Simulation summary

* Cu2ZnSiS4 (Pmn21), As substituting for S (site 1 of 3), 1 in 16: LC-ωPBE computed HOMO-LUMO gap 5.378 eV, net spin magnetisation per cell 1 Bohr magnetons, largest atomic spin magnetic moment 0.278 Bohr magnetons
* Ga6NP3As2 (Pm), neutral P interstitial, 24-atom cell: GGA-PBEsol computed HOMO-LUMO gap 0.000 eV
* Sn8Si7C (Cm), Pb substituting for Sn (site 2 of 8), 1 in 24: SCAN+rVV10 computed HOMO-LUMO gap 0.000 eV
* GaAl₆P₂As₅ (R3m), neutral missing arsenic atom (V_As) (site 3 of 5), supercell of 42 atoms: HSE06 computed HOMO-LUMO gap 0.000 eV
* Be₂SnSiAs₄ (I-4), bismuth-for-arsenic substitution (Bi_As), 25% Bi-doped: WC computed HOMO-LUMO gap 0.154 eV
* Sr₃IrO₆ (P2₁/c): GGA-PBEsol (remark: not the ground state) computed HOMO-LUMO gap 0.000 eV
* delafossite AgInO₂, iron-for-indium substitution (Fe_In), 25% Fe-doped: MS1 computed HOMO-LUMO gap 0.000 eV
* MnGa2S2Se2 (P1), neutral S interstitial, 35-atom cell: GGA-PBEsol computed HOMO-LUMO gap 0.250 eV
* AgCd₂GaTe₄ (I-42m), lead-for-gallium substitution (Pb_Ga), 1 out of 4: GGA-PBEsol computed HOMO-LUMO gap 0.000 eV
* Cu₂Te₂O₅Cl₂ (P-4): HSE06 (remark: not the ground state) computed HOMO-LUMO gap 3.042 eV, largest atomic spin magnetic moment 0.735 Bohr magnetons [observed: ordered moment = 0.88 μB (single crystal, for Cu, 2 K, single-crystal neutron diffraction with polarimetry)]
* vacancy-ordered double perovskite Rb₂TiBr₆, neutral bromine interstitial (Brᵢ), supercell of 36 atoms: GGA-PBEsol computed HOMO-LUMO gap 0.000 eV
* 413 MAX phase Ti₄AlN₃: vdW-DF-cx computed HOMO-LUMO gap 0.000 eV
* MgZn5Te6 (P3m1), Au substituting for Zn (site 2 of 5), 1 in 15: HSE06 computed HOMO-LUMO gap 0.000 eV
* Ba₂LaRuO₆ (P-1): LDA (remark: not the ground state; doubtful: the moment doesn't fit the electron count, so bands are partly filled on this k-mesh) computed HOMO-LUMO gap 0.000 eV
* B20 CoSi (P2₁3), silver-for-silicon substitution (Ag_Si), 3.12% Ag-doped: r²SCAN (remark: doubtful: the moment doesn't fit the electron count, so bands are partly filled on this k-mesh) computed HOMO-LUMO gap 0.000 eV
* MnVP₂O₈F₂ (P-1), neutral missing phosphorus atom (Va_P), supercell of 28 atoms: GGA-PBEsol computed HOMO-LUMO gap 0.000 eV
* antiperovskite Sr₃SnO (Pm-3m), lutetium-for-strontium substitution (Lu_Sr), 4.17% Lu-doped: HSE06 computed HOMO-LUMO gap 0.000 eV
* CaIrO3-type MgSiO₃, chromium-for-magnesium substitution (Cr_Mg), 1 out of 12: N12 computed HOMO-LUMO gap 0.682 eV
* MgGa₂Te₄ (R-3m), iodine-for-tellurium substitution (I_Te) (3-fold site), 25% I-doped: r²SCAN+D3(BJ) computed HOMO-LUMO gap 0.000 eV
* Cu₃P₂O₈ (R3), antimony-for-phosphorus substitution (Sb_P) (site 2 of 2), 1 out of 4: HSEsol (remark: not the ground state) computed HOMO-LUMO gap 2.794 eV, net spin magnetisation per cell 6 Bohr magnetons, largest atomic spin magnetic moment 0.760 Bohr magnetons
* In₄Al₂P₃As₃ (P3m1), neutral antisite phosphorus on the aluminum sublattice (P_Al) (site 1 of 2), supercell of 48 atoms: r²SCAN computed HOMO-LUMO gap 0.000 eV
* Cd2Zn3STe4 (Cm): AM05 computed HOMO-LUMO gap 0.178 eV
* stannite MgCu₂SnSe₄: revPBE0 computed HOMO-LUMO gap 1.611 eV
* SrLaIn (P6₃/mmc), neutral antisite lanthanum on the indium sublattice (La_In), supercell of 36 atoms: N12 computed HOMO-LUMO gap 0.000 eV